First-principles data

Task: estimate the HSE result for SnMn2CsCl8 (P-3, #147).
Answer: calculated band gap 0.93 eV

Task: estimate the HSE result for AlSc3Se6 (Cmc21, #36).
Answer: calculated band gap 2.15 eV

Task: estimate the HSE result for TmFe2O4 (C2/m) (remark: 4f levels left out).
Answer: calculated band gap 0.86 eV

Q: What does HSE give for ScCuTe2 (P-421m, #113)?
A: The calculated band gap is 0.96 eV.

Task: estimate the GW (G0W0 from r²SCAN) result for Zn2TeS (Cm).
Answer: calculated band gap 2.39 eV
Experiment gives ZnS0.5Te0.5 (alloy) a band gap of 2.36 eV.

Q: What does HSE give for YFrS2 (P63/mmc, #194)?
A: The calculated band gap is 3.02 eV.

Q: What does HSE give for CuAg3Na3Cl8 (C2/m, #12)?
A: The calculated band gap is 2.01 eV.

Q: What does r²SCAN give for Ca6Sb2ON (Fm-3m, #225)?
A: The calculated band gap is 0.00 eV.

Task: estimate the HSE result for HgAc2F8 (C2/m, #12).
Answer: calculated band gap 5.42 eV

Task: estimate the HSE result for RuMn2Ra3O9 (R3m, #160).
Answer: calculated band gap 1.80 eV

Q: What does HSE give for Li3Pd2Sb (I41/amd)?
A: The calculated band gap is 0.00 eV.

Q: What does HSE give for AuYSrSe2S (Cmcm, #63)?
A: The calculated band gap is 2.08 eV.

Q: What does r²SCAN give for Pd2Ti2Hf (I4/mmm, #139)?
A: The calculated band gap is 0.00 eV.

Q: What does HSE give for SrGeO4H2 (I-42d, #122)?
A: The calculated band gap is 6.17 eV.

Q: What does r²SCAN give for WSb2O6 (P-1, #2)?
A: The calculated band gap is 1.82 eV.
When WSb2O6 (P-1) is measured, the band gap is 2.38 eV (nanostructure, UV-vis absorption edge of a suspension).

Task: estimate the HSE result for Np2Rb3CsS6 (C2/m, #12).
Answer: calculated band gap 2.18 eV

Q: What does r²SCAN give for Cu3Sc2Y (P4/mmm, #123)?
A: The calculated band gap is 0.00 eV.

Q: What does HSE give for Li2AgPdF6 (P1)?
A: The calculated band gap is 2.28 eV.

Q: What does HSE give for K2AsF8 (C2/m, #12)?
A: The calculated band gap is 4.35 eV.

Task: estimate the HSE result for Pu2CrLi3S6 (C2/m, #12).
Answer: calculated band gap 1.76 eV

Task: estimate the r²SCAN result for Sn4Pd2Y (Pnma, #62).
Answer: calculated band gap 0.00 eV

Q: What does HSE give for C8H18BBr2NO2 (P-1, #2)?
A: The calculated band gap is 5.75 eV.

Q: What does HSE give for VAlCsF6 (Imma, #74)?
A: The calculated band gap is 3.49 eV.

Task: estimate the HSE result for MoMnTlO6 (P312, #149).
Answer: calculated band gap 0.00 eV

Q: What does HSE give for Ba3Mn2TiO9 (P63/mmc)?
A: The calculated band gap is 3.56 eV.

Task: estimate the HSE result for Sr2NiBiN (P4/mmm).
Answer: calculated band gap 0.00 eV

Task: estimate the HSE result for TiAgCsF6 (P312, #149).
Answer: calculated band gap 4.69 eV

Task: estimate the r²SCAN result for BiLaLiH (P4/nmm, #129).
Answer: calculated band gap 0.51 eV

Q: What does HSE give for Ga3Cr4Zr2N3 (C2/c, #15)?
A: The calculated band gap is 0.00 eV.

Q: What does HSE give for Cs2Sn2Ge2O7 (P-3m1)?
A: The calculated band gap is 3.68 eV.

Task: estimate the HSE result for Sc6SiTe5 (C2/m, #12).
Answer: calculated band gap 0.00 eV

Q: What does HSE give for CsSbP2S7 (C2, #5)?
A: The calculated band gap is 2.77 eV.